DFT results

Task: estimate the r²SCAN result for In [Fddd, no. 70].
Answer: Drude plasma energy ħΩ_p 10.22 eV, √⟨v_F²⟩ 16.1 ×10⁵ m/s, bulk resistivity × electron mean free path 7.82 ×10⁻¹⁶ Ω m², ħω_p,min 9.74 eV, largest intraband plasma frequency 10.67 eV and ρ$_{0λ}$ along the best axis 7.27 ×10⁻¹⁶ Ω m²
As measured, In (I4/mmm) has a plasma energy of 10.9 eV (unrestricted Drude plus two-Lorentz fit).

Q: What does r²SCAN give for Ti$_{2}$TaAlC$_{2}$ [P6$_{3}$/mmc, no. 194]?
A: The Drude plasma energy ħΩ_p is 3.07 eV, the √⟨v_F²⟩ is 3.52 ×10⁵ m/s, the bulk resistivity × electron mean free path is 20.3 ×10⁻¹⁶ Ω m², the ħω_p,min is 2.99 eV, the largest intraband plasma frequency is 3.23 eV and the ρ$_{0λ}$ along the best axis is 17.5 ×10⁻¹⁶ Ω m².

Q: What does r²SCAN give for HfVB$_{2}$ [Amm2, no. 38]?
A: The Drude plasma energy ħΩ_p is 3.52 eV, the √⟨v_F²⟩ is 3.80 ×10⁵ m/s, the bulk resistivity × electron mean free path is 15.5 ×10⁻¹⁶ Ω m², the ħω_p,min is 2.62 eV, the largest intraband plasma frequency is 4.77 eV and the ρ$_{0λ}$ along the best axis is 8.93 ×10⁻¹⁶ Ω m².

Task: estimate the r²SCAN result for Y$_{6}$SnSe$_{2}$S$_{3}$ [C2/m, no. 12].
Answer: Drude plasma energy ħΩ_p 2.71 eV, √⟨v_F²⟩ 4.58 ×10⁵ m/s, bulk resistivity × electron mean free path 32.7 ×10⁻¹⁶ Ω m², ħω_p,min 2.34 eV, largest intraband plasma frequency 2.97 eV and ρ$_{0λ}$ along the best axis 27.9 ×10⁻¹⁶ Ω m²

Q: What does r²SCAN give for HfMnPt$_{2}$ [P4/mmm, no. 123]?
A: The Drude plasma energy ħΩ_p is 2.48 eV, the √⟨v_F²⟩ is 3.41 ×10⁵ m/s, the bulk resistivity × electron mean free path is 30.1 ×10⁻¹⁶ Ω m², the ħω_p,min is 2.46 eV, the largest intraband plasma frequency is 2.48 eV and the ρ$_{0λ}$ along the best axis is 28.8 ×10⁻¹⁶ Ω m².

Q: What does r²SCAN give for Zr$_{6}$ZnGa [P4/mmm, no. 123]?
A: The Drude plasma energy ħΩ_p is 3.77 eV, the √⟨v_F²⟩ is 3.49 ×10⁵ m/s, the bulk resistivity × electron mean free path is 12.9 ×10⁻¹⁶ Ω m², the ħω_p,min is 3.75 eV, the largest intraband plasma frequency is 3.82 eV and the ρ$_{0λ}$ along the best axis is 12.8 ×10⁻¹⁶ Ω m².

Q: What does r2SCAN+rVV10 give for AuInBi [C2/m, no. 12]?
A: The Drude plasma energy ħΩ_p is 5.75 eV, the √⟨v_F²⟩ is 9.93 ×10⁵ m/s, the bulk resistivity × electron mean free path is 15.5 ×10⁻¹⁶ Ω m², the ħω_p,min is 4.76 eV, the largest intraband plasma frequency is 6.21 eV and the ρ$_{0λ}$ along the best axis is 13.4 ×10⁻¹⁶ Ω m².

Task: estimate the r²SCAN result for SrPdIn$_{2}$Ge [I4mm, no. 107].
Answer: Drude plasma energy ħΩ_p 5.08 eV, √⟨v_F²⟩ 8.27 ×10⁵ m/s, bulk resistivity × electron mean free path 16.0 ×10⁻¹⁶ Ω m², ħω_p,min 4.92 eV, largest intraband plasma frequency 5.16 eV and ρ$_{0λ}$ along the best axis 15.9 ×10⁻¹⁶ Ω m²

Q: What does r²SCAN give for Zr$_{2}$Ru$_{12}$P$_{7}$ [P-6, no. 174]?
A: The Drude plasma energy ħΩ_p is 1.60 eV, the √⟨v_F²⟩ is 3.38 ×10⁵ m/s, the bulk resistivity × electron mean free path is 65.6 ×10⁻¹⁶ Ω m², the ħω_p,min is 0.87 eV, the largest intraband plasma frequency is 2.49 eV and the ρ$_{0λ}$ along the best axis is 27.2 ×10⁻¹⁶ Ω m².

Task: estimate the r²SCAN result for BaAg$_{2}$In$_{3}$ [C2/m, no. 12].
Answer: Drude plasma energy ħΩ_p 3.72 eV, √⟨v_F²⟩ 6.17 ×10⁵ m/s, bulk resistivity × electron mean free path 23.1 ×10⁻¹⁶ Ω m², ħω_p,min 2.30 eV, largest intraband plasma frequency 4.79 eV and ρ$_{0λ}$ along the best axis 13.9 ×10⁻¹⁶ Ω m²

Task: estimate the r2SCAN+rVV10 result for Nb$_{3}$Se$_{2}$S$_{4}$ [P3m1, no. 156].
Answer: Drude plasma energy ħΩ_p 1.55 eV, √⟨v_F²⟩ 2.19 ×10⁵ m/s, bulk resistivity × electron mean free path 54.4 ×10⁻¹⁶ Ω m², ħω_p,min 1.01 eV, largest intraband plasma frequency 1.76 eV and ρ$_{0λ}$ along the best axis 42.2 ×10⁻¹⁶ Ω m²

Q: What does r²SCAN give for Ca3Pd4Si2 [C2/m]?
A: The Drude plasma energy ħΩ_p is 3.69 eV, the √⟨v_F²⟩ is 4.93 ×10⁵ m/s, the bulk resistivity × electron mean free path is 19.6 ×10⁻¹⁶ Ω m², the ħω_p,min is 2.03 eV, the largest intraband plasma frequency is 4.59 eV and the ρ$_{0λ}$ along the best axis is 12.6 ×10⁻¹⁶ Ω m².

Task: estimate the r²SCAN result for Ba$_{7}$Sc(BO$_{3}$)$_{6}$ [R-3, no. 148].
Answer: Drude plasma energy ħΩ_p 0.50 eV, √⟨v_F²⟩ 0.63 ×10⁵ m/s, bulk resistivity × electron mean free path 134 ×10⁻¹⁶ Ω m², ħω_p,min 0.48 eV, largest intraband plasma frequency 0.54 eV and ρ$_{0λ}$ along the best axis 118 ×10⁻¹⁶ Ω m²

Q: What does r²SCAN give for PtAuGa [Imm2, no. 44]?
A: The Drude plasma energy ħΩ_p is 4.95 eV, the √⟨v_F²⟩ is 6.93 ×10⁵ m/s, the bulk resistivity × electron mean free path is 15.0 ×10⁻¹⁶ Ω m², the ħω_p,min is 4.17 eV, the largest intraband plasma frequency is 5.41 eV and the ρ$_{0λ}$ along the best axis is 13.2 ×10⁻¹⁶ Ω m².

Task: estimate the r²SCAN result for SrLaAuGe [F-43m, no. 216].
Answer: Drude plasma energy ħΩ_p 1.09 eV, √⟨v_F²⟩ 4.69 ×10⁵ m/s and bulk resistivity × electron mean free path 213 ×10⁻¹⁶ Ω m²

Q: What does r2SCAN+rVV10 give for Eu2CdAs2 [Cmc21]?
A: The Drude plasma energy ħΩ_p is 0.62 eV, the √⟨v_F²⟩ is 2.35 ×10⁵ m/s, the bulk resistivity × electron mean free path is 343 ×10⁻¹⁶ Ω m², the ħω_p,min is 0.34 eV, the largest intraband plasma frequency is 0.95 eV and the ρ$_{0λ}$ along the best axis is 165 ×10⁻¹⁶ Ω m².

Task: estimate the r²SCAN result for LaAuAl$_{3}$ [I4mm, no. 107].
Answer: Drude plasma energy ħΩ_p 4.15 eV, √⟨v_F²⟩ 7.65 ×10⁵ m/s, bulk resistivity × electron mean free path 22.8 ×10⁻¹⁶ Ω m², ħω_p,min 3.95 eV, largest intraband plasma frequency 4.24 eV and ρ$_{0λ}$ along the best axis 22.6 ×10⁻¹⁶ Ω m²

Task: estimate the r²SCAN result for Ir2CrAl [P4/mmm].
Answer: Drude plasma energy ħΩ_p 4.29 eV, √⟨v_F²⟩ 5.56 ×10⁵ m/s, bulk resistivity × electron mean free path 16.3 ×10⁻¹⁶ Ω m², ħω_p,min 3.64 eV, largest intraband plasma frequency 4.58 eV and ρ$_{0λ}$ along the best axis 15.4 ×10⁻¹⁶ Ω m²

Task: estimate the r²SCAN result for TbGa$_{3}$ [Pm-3m, no. 221].
Answer: Drude plasma energy ħΩ_p 7.01 eV, √⟨v_F²⟩ 9.08 ×10⁵ m/s and bulk resistivity × electron mean free path 9.91 ×10⁻¹⁶ Ω m²

Q: What does r²SCAN give for La6Co2Zn [Immm]?
A: The Drude plasma energy ħΩ_p is 1.95 eV, the √⟨v_F²⟩ is 2.15 ×10⁵ m/s, the bulk resistivity × electron mean free path is 30.8 ×10⁻¹⁶ Ω m², the ħω_p,min is 1.79 eV, the largest intraband plasma frequency is 2.10 eV and the ρ$_{0λ}$ along the best axis is 26.9 ×10⁻¹⁶ Ω m².

Q: What does r²SCAN give for MgFeGe [Pnma, no. 62]?
A: The Drude plasma energy ħΩ_p is 1.64 eV, the √⟨v_F²⟩ is 2.40 ×10⁵ m/s, the bulk resistivity × electron mean free path is 48.1 ×10⁻¹⁶ Ω m², the ħω_p,min is 1.54 eV, the largest intraband plasma frequency is 1.74 eV and the ρ$_{0λ}$ along the best axis is 45.6 ×10⁻¹⁶ Ω m².

Q: What does r²SCAN give for AgZn$_{14}$Al [Amm2, no. 38]?
A: The Drude plasma energy ħΩ_p is 7.79 eV, the √⟨v_F²⟩ is 13.3 ×10⁵ m/s, the bulk resistivity × electron mean free path is 11.3 ×10⁻¹⁶ Ω m², the ħω_p,min is 6.94 eV, the largest intraband plasma frequency is 9.17 eV and the ρ$_{0λ}$ along the best axis is 8.91 ×10⁻¹⁶ Ω m².

Task: estimate the r²SCAN result for YCuAu [Cmcm, no. 63].
Answer: Drude plasma energy ħΩ_p 4.33 eV, √⟨v_F²⟩ 5.66 ×10⁵ m/s, bulk resistivity × electron mean free path 15.7 ×10⁻¹⁶ Ω m², ħω_p,min 3.64 eV, largest intraband plasma frequency 4.99 eV and ρ$_{0λ}$ along the best axis 12.2 ×10⁻¹⁶ Ω m²

Task: estimate the r²SCAN result for CaMn$_{6}$P$_{4}$ [P-6m2, no. 187].
Answer: Drude plasma energy ħΩ_p 2.17 eV, √⟨v_F²⟩ 2.21 ×10⁵ m/s, bulk resistivity × electron mean free path 25.0 ×10⁻¹⁶ Ω m², ħω_p,min 1.78 eV, largest intraband plasma frequency 2.79 eV and ρ$_{0λ}$ along the best axis 15.8 ×10⁻¹⁶ Ω m²

Q: What does r²SCAN give for Mg$_{3}$Au [P-3c1, no. 165]?
A: The Drude plasma energy ħΩ_p is 5.23 eV, the √⟨v_F²⟩ is 8.89 ×10⁵ m/s, the bulk resistivity × electron mean free path is 17.1 ×10⁻¹⁶ Ω m², the ħω_p,min is 4.50 eV, the largest intraband plasma frequency is 5.56 eV and the ρ$_{0λ}$ along the best axis is 15.7 ×10⁻¹⁶ Ω m².

Q: What does r²SCAN give for Pd$_{6}$Au$_{5}$Bi [Immm, no. 71]?
A: The Drude plasma energy ħΩ_p is 4.55 eV, the √⟨v_F²⟩ is 6.70 ×10⁵ m/s, the bulk resistivity × electron mean free path is 16.7 ×10⁻¹⁶ Ω m², the ħω_p,min is 4.03 eV, the largest intraband plasma frequency is 5.31 eV and the ρ$_{0λ}$ along the best axis is 12.9 ×10⁻¹⁶ Ω m².

Task: estimate the r²SCAN result for NbVNi$_{6}$ [Pmm2, no. 25].
Answer: Drude plasma energy ħΩ_p 3.11 eV, √⟨v_F²⟩ 2.34 ×10⁵ m/s, bulk resistivity × electron mean free path 13.7 ×10⁻¹⁶ Ω m², ħω_p,min 2.57 eV, largest intraband plasma frequency 3.42 eV and ρ$_{0λ}$ along the best axis 11.1 ×10⁻¹⁶ Ω m²

Task: estimate the r²SCAN result for SrMg$_{9}$Al$_{2}$ [I4$_{1}$/amd, no. 141].
Answer: Drude plasma energy ħΩ_p 3.30 eV, √⟨v_F²⟩ 4.33 ×10⁵ m/s, bulk resistivity × electron mean free path 21.3 ×10⁻¹⁶ Ω m², ħω_p,min 3.08 eV, largest intraband plasma frequency 3.70 eV and ρ$_{0λ}$ along the best axis 18.5 ×10⁻¹⁶ Ω m²

Q: What does r²SCAN give for FePt$_{5}$Sb [P4/mmm, no. 123]?
A: The Drude plasma energy ħΩ_p is 2.77 eV, the √⟨v_F²⟩ is 4.03 ×10⁵ m/s, the bulk resistivity × electron mean free path is 28.7 ×10⁻¹⁶ Ω m², the ħω_p,min is 2.23 eV, the largest intraband plasma frequency is 3.01 eV and the ρ$_{0λ}$ along the best axis is 23.1 ×10⁻¹⁶ Ω m².

Task: estimate the r²SCAN result for Ti$_{2}$VFe$_{3}$ [P4/mmm, no. 123].
Answer: Drude plasma energy ħΩ_p 5.09 eV, √⟨v_F²⟩ 4.75 ×10⁵ m/s, bulk resistivity × electron mean free path 9.59 ×10⁻¹⁶ Ω m², ħω_p,min 5.05 eV, largest intraband plasma frequency 5.11 eV and ρ$_{0λ}$ along the best axis 9.46 ×10⁻¹⁶ Ω m²

Task: estimate the r²SCAN result for SrZn$_{2}$Ga [Amm2, no. 38].
Answer: Drude plasma energy ħΩ_p 4.25 eV, √⟨v_F²⟩ 6.41 ×10⁵ m/s, bulk resistivity × electron mean free path 18.8 ×10⁻¹⁶ Ω m², ħω_p,min 3.80 eV, largest intraband plasma frequency 4.70 eV and ρ$_{0λ}$ along the best axis 15.9 ×10⁻¹⁶ Ω m²

Q: What does r²SCAN give for Th$_{2}$PuP$_{3}$ [Immm, no. 71]?
A: The Drude plasma energy ħΩ_p is 2.18 eV, the √⟨v_F²⟩ is 3.30 ×10⁵ m/s, the bulk resistivity × electron mean free path is 36.7 ×10⁻¹⁶ Ω m², the ħω_p,min is 2.03 eV, the largest intraband plasma frequency is 2.44 eV and the ρ$_{0λ}$ along the best axis is 30.5 ×10⁻¹⁶ Ω m².